First-principles data

Within PET-OMat-S (machine-learned potential), rhombohedral SrCu4As2 (R-3m) is found to have a formation energy per atom of -0.34 eV per atom. Cs2SrPbF6 (Fm-3m) was studied in r²SCAN+rVV10 (remark: doubtful: it includes the strain energy of another functional's geometry), where its formation energy per atom equals -3.23 eV per atom. orthorhombic bismuth selenide iodide (Pnma) was studied in DFT (PBEsol), where its formation energy per atom equals -0.53 eV per atom. Experimentally, it has a formation enthalpy of -103 kJ/mol (at 298 K, by electromotive force measurements). Within DFT-LDA, cubic IrSi2 (Fm-3m) (remark: doubtful: it includes the strain energy of another functional's geometry) is found to have a formation energy per atom of -0.56 eV per atom. Within DFT-LDA, monoclinic InAlSe2Te (Cm) (remark: doubtful: it includes the strain energy of another functional's geometry) is found to have a formation energy per atom of -0.48 eV per atom. Within r2SCAN meta-GGA, cubic dipotassium hexafluoronickelate (Fm-3m) is found to have a formation energy per atom of -2.48 eV per atom. As measured, it has a formation enthalpy of -1963 kJ/mol (at 298 K, by solution calorimetry). Within DFT (PBEsol), cubic Cu3AgI4 (P-43m) is found to have a formation energy per atom of -0.29 eV per atom. Within PBE+D3(BJ), a 2D form of rhombohedral MoSeTe (R3m) (1L) is found to have a formation energy per atom of -0.34 eV per atom.